Formula, Method, Calculated energy band gap [eV], observed
rhombohedral silver bismuth selenide, HSE06, 0.70, AgBiSe2 (P-3m1): band gap 0.6 eV (at an unstated temperature)